Simulation summary

SrPb2Te3 (space group P-3m1) | rVV10+SOC | elastic tensor component C13: 29.55 GPa | elastic tensor component C33: 54.83 GPa | elastic tensor component C44: 33.32 GPa | Poisson's ratio νH in the Hill approximation: 0.265 | aggregate compressional wave velocity VP: 3.130 km s⁻¹ | polycrystalline transverse sound velocity: 1.771 km s⁻¹
PdSe (space group P63/mmc) | r2SCAN | elastic tensor component C13: 99.49 GPa | elastic tensor component C33: 172.4 GPa | elastic tensor component C44: 12.56 GPa | Poisson's ratio νH in the Hill approximation: 0.462
Lu2InGaC2O2 (space group P3m1) | PBEsol | elastic tensor component C13: 91.43 GPa | elastic tensor component C33: 268.8 GPa | elastic tensor component C44: 63.42 GPa | Poisson's ratio νH in the Hill approximation: 0.268 | aggregate compressional wave velocity VP: 5.451 km s⁻¹ | polycrystalline transverse sound velocity: 3.071 km s⁻¹
BiSF (space group P63mc), on the lattice of BiSeF | r²SCAN+D3(BJ) | elastic tensor component C13: 17.25 GPa | elastic tensor component C33: 8.51 GPa | elastic tensor component C44: 8.25 GPa | Poisson's ratio νH in the Hill approximation: 0.252 | aggregate compressional wave velocity VP: 2.467 km s⁻¹ | polycrystalline transverse sound velocity: 1.421 km s⁻¹
ScHfP2 (space group R-3m) | r2SCAN | elastic tensor component C13: 84.05 GPa | elastic tensor component C33: 206.7 GPa | elastic tensor component C44: 103.7 GPa | Poisson's ratio νH in the Hill approximation: 0.230 | aggregate compressional wave velocity VP: 6.029 km s⁻¹ | polycrystalline transverse sound velocity: 3.571 km s⁻¹
FeMg6Ge2 (space group P-62m) | PBEsol | elastic tensor component C13: 25.70 GPa | elastic tensor component C33: 96.85 GPa | elastic tensor component C44: 20.22 GPa | largest atomic spin magnetic moment: 1.920 μB | Poisson's ratio νH in the Hill approximation: 0.265 | aggregate compressional wave velocity VP: 5.299 km s⁻¹
BiInF6 (space group R-3) | PBEsol (remark: doubtful: it relaxed to a cell whose proportions differ from the given one's by over 8%) | elastic tensor component C13: 11.01 GPa | elastic tensor component C33: 37.63 GPa | elastic tensor component C44: 21.47 GPa | Poisson's ratio νH in the Hill approximation: 0.049 | aggregate compressional wave velocity VP: 2.275 km s⁻¹ | polycrystalline transverse sound velocity: 1.566 km s⁻¹
MgHgS2 (space group P3m1) | LDA | elastic tensor component C13: 50.46 GPa | elastic tensor component C33: 91.16 GPa | elastic tensor component C44: 11.76 GPa | Poisson's ratio νH in the Hill approximation: 0.402 | aggregate compressional wave velocity VP: 4.011 km s⁻¹ | polycrystalline transverse sound velocity: 1.625 km s⁻¹
K5AgO2Po (space group P4/mmm) | WC | elastic tensor component C13: 16.72 GPa | elastic tensor component C33: 52.68 GPa | elastic tensor component C44: 8.08 GPa | Poisson's ratio νH in the Hill approximation: 0.304 | aggregate compressional wave velocity VP: 3.481 km s⁻¹ | polycrystalline transverse sound velocity: 1.849 km s⁻¹
Mg4Co2NiZn (space group R-3m) | r2SCAN | elastic tensor component C13: 21.04 GPa | elastic tensor component C33: 160.8 GPa | elastic tensor component C44: 40.83 GPa | largest atomic spin magnetic moment: 1.656 μB | Poisson's ratio νH in the Hill approximation: 0.227 | aggregate compressional wave velocity VP: 5.258 km s⁻¹
Mo2FePt9 (space group P4/mmm), on the lattice of Cr2FePt9 | r2SCAN | elastic tensor component C13: 241.0 GPa | elastic tensor component C33: 387.4 GPa | elastic tensor component C44: 133.1 GPa | largest atomic spin magnetic moment: 3.564 μB | Poisson's ratio νH in the Hill approximation: 0.348 | aggregate compressional wave velocity VP: 4.780 km s⁻¹
BeMg2Se2Te (space group P3m1) | r2SCAN | elastic tensor component C13: 32.02 GPa | elastic tensor component C33: 101.3 GPa | elastic tensor component C44: 17.26 GPa | Poisson's ratio νH in the Hill approximation: 0.317 | aggregate compressional wave velocity VP: 4.667 km s⁻¹ | polycrystalline transverse sound velocity: 2.417 km s⁻¹
Zr2CuAl (space group P4/mmm) | SOGGA | elastic tensor component C13: 102.6 GPa | elastic tensor component C33: 174.6 GPa | elastic tensor component C44: 82.42 GPa | Poisson's ratio νH in the Hill approximation: 0.301 | aggregate compressional wave velocity VP: 5.465 km s⁻¹ | polycrystalline transverse sound velocity: 2.917 km s⁻¹
MgSc2SiS6 (space group R-3) | r2SCAN | elastic tensor component C13: 44.15 GPa | elastic tensor component C33: 137.3 GPa | elastic tensor component C44: 34.29 GPa | Poisson's ratio νH in the Hill approximation: 0.282 | aggregate compressional wave velocity VP: 6.451 km s⁻¹ | polycrystalline transverse sound velocity: 3.554 km s⁻¹
HfIr (space group P4/mmm) | r2SCAN | elastic tensor component C13: 186.8 GPa | elastic tensor component C33: 348.4 GPa | elastic tensor component C44: 72.56 GPa | Poisson's ratio νH in the Hill approximation: 0.355 | aggregate compressional wave velocity VP: 4.230 km s⁻¹ | polycrystalline transverse sound velocity: 2.007 km s⁻¹
WRhNi2 (space group P4/mmm), on the lattice of TaRhNi2 | PBEsol | elastic tensor component C13: 200.5 GPa | elastic tensor component C33: 307.0 GPa | elastic tensor component C44: 128.8 GPa | largest atomic spin magnetic moment: 0.000 μB | Poisson's ratio νH in the Hill approximation: 0.343 | aggregate compressional wave velocity VP: 5.283 km s⁻¹
Mg2GaN (space group R-3m) | BEEF-vdW | elastic tensor component C13: 15.93 GPa | elastic tensor component C33: 93.34 GPa | elastic tensor component C44: 13.63 GPa | Poisson's ratio νH in the Hill approximation: 0.269 | aggregate compressional wave velocity VP: 5.438 km s⁻¹ | polycrystalline transverse sound velocity: 3.059 km s⁻¹
Sc2Co4SnGe (space group P4/nmm) | r2SCAN | elastic tensor component C13: 101.0 GPa | elastic tensor component C33: 265.6 GPa | elastic tensor component C44: 91.68 GPa | largest atomic spin magnetic moment: 0.954 μB | Poisson's ratio νH in the Hill approximation: 0.265 | aggregate compressional wave velocity VP: 5.840 km s⁻¹
AuScO2 (space group R-3m), on the lattice of AgScO2 | PBEsol | elastic tensor component C13: 112.4 GPa | elastic tensor component C33: 379.5 GPa | elastic tensor component C44: 21.69 GPa | Poisson's ratio νH in the Hill approximation: 0.359 | aggregate compressional wave velocity VP: 5.013 km s⁻¹ | polycrystalline transverse sound velocity: 2.353 km s⁻¹
Ag3TlGa2S6 (space group I-4) | PBEsol | elastic tensor component C13: 58.20 GPa | elastic tensor component C33: 78.72 GPa | elastic tensor component C44: 24.82 GPa | Poisson's ratio νH in the Hill approximation: 0.369 | aggregate compressional wave velocity VP: 4.138 km s⁻¹ | polycrystalline transverse sound velocity: 1.883 km s⁻¹
InAl4NSb4 (space group I-4), at 1 GPa | PBEsol | elastic tensor component C13: 57.59 GPa | elastic tensor component C33: 98.03 GPa | elastic tensor component C44: 42.49 GPa | Poisson's ratio νH in the Hill approximation: 0.305 | aggregate compressional wave velocity VP: 4.774 km s⁻¹ | polycrystalline transverse sound velocity: 2.530 km s⁻¹
NaRhS2 (space group R3m) | r2SCAN | elastic tensor component C13: 41.23 GPa | elastic tensor component C33: 102.6 GPa | elastic tensor component C44: 17.47 GPa | Poisson's ratio νH in the Hill approximation: 0.315 | aggregate compressional wave velocity VP: 5.154 km s⁻¹ | polycrystalline transverse sound velocity: 2.680 km s⁻¹
9R-ZnS (space group R3m) | r2SCAN | elastic tensor component C13: 44.99 GPa | elastic tensor component C33: 149.8 GPa | elastic tensor component C44: 30.08 GPa | Poisson's ratio νH in the Hill approximation: 0.304 | aggregate compressional wave velocity VP: 5.514 km s⁻¹ | polycrystalline transverse sound velocity: 2.928 km s⁻¹; vs measured: ZnS (F-43m): transverse speed of sound = 2.776 km/s (295 K, Voigt-Reuss-Hill average of measured elastic constants); ZnS (sphalerite, F-43m): Poisson's ratio = 0.29 (CVD material), longitudinal speed of sound = 5.36 km/s
BaPbPCl (space group R3m) | PBEsol | elastic tensor component C13: 14.83 GPa | elastic tensor component C33: 26.21 GPa | elastic tensor component C44: 11.77 GPa | Poisson's ratio νH in the Hill approximation: 0.267 | aggregate compressional wave velocity VP: 2.770 km s⁻¹ | polycrystalline transverse sound velocity: 1.562 km s⁻¹
KHgN3O6 (space group R3) | PBEsol | elastic tensor component C13: 19.24 GPa | elastic tensor component C33: 20.87 GPa | elastic tensor component C44: 10.95 GPa | Poisson's ratio νH in the Hill approximation: 0.373 | aggregate compressional wave velocity VP: 2.806 km s⁻¹ | polycrystalline transverse sound velocity: 1.264 km s⁻¹
Co3Pt4Cu (space group P4/mmm) | r2SCAN | elastic tensor component C13: 171.3 GPa | elastic tensor component C33: 300.2 GPa | elastic tensor component C44: 110.2 GPa | largest atomic spin magnetic moment: 2.194 μB | Poisson's ratio νH in the Hill approximation: 0.325 | aggregate compressional wave velocity VP: 4.676 km s⁻¹
CaLa2CoO6 (space group R-3) | r2SCAN | elastic tensor component C13: 100.9 GPa | elastic tensor component C33: 255.8 GPa | elastic tensor component C44: 57.70 GPa | largest atomic spin magnetic moment: 0.797 μB | Poisson's ratio νH in the Hill approximation: 0.329 | aggregate compressional wave velocity VP: 6.034 km s⁻¹
CoRh4 (space group I4/m), on the lattice of IrRh4 | PBEsol | elastic tensor component C13: 150.9 GPa | elastic tensor component C33: 332.0 GPa | elastic tensor component C44: 161.4 GPa | largest atomic spin magnetic moment: 1.754 μB | Poisson's ratio νH in the Hill approximation: 0.246 | aggregate compressional wave velocity VP: 5.789 km s⁻¹
Sr2TeI2 (space group R-3m) | rev-vdW-DF2 | elastic tensor component C13: 10.03 GPa | elastic tensor component C33: 21.60 GPa | elastic tensor component C44: 7.74 GPa | Poisson's ratio νH in the Hill approximation: 0.267
AlB2-type WB2 | HSE06 | elastic tensor component C13: 272.0 GPa | elastic tensor component C33: 417.8 GPa | elastic tensor component C44: 154.7 GPa | Poisson's ratio νH in the Hill approximation: 0.285 | aggregate compressional wave velocity VP: 6.649 km s⁻¹ | polycrystalline transverse sound velocity: 3.647 km s⁻¹
PbGeSeO6 (space group P312) | r2SCAN | elastic tensor component C13: 67.65 GPa | elastic tensor component C33: 151.2 GPa | elastic tensor component C44: 45.69 GPa | Poisson's ratio νH in the Hill approximation: 0.299 | aggregate compressional wave velocity VP: 5.571 km s⁻¹ | polycrystalline transverse sound velocity: 2.981 km s⁻¹
RuCu4Ag4 (space group I4/mmm) | PBEsol | elastic tensor component C13: 129.0 GPa | elastic tensor component C33: 182.7 GPa | elastic tensor component C44: 68.36 GPa | largest atomic spin magnetic moment: 0.631 μB | Poisson's ratio νH in the Hill approximation: 0.368 | aggregate compressional wave velocity VP: 4.498 km s⁻¹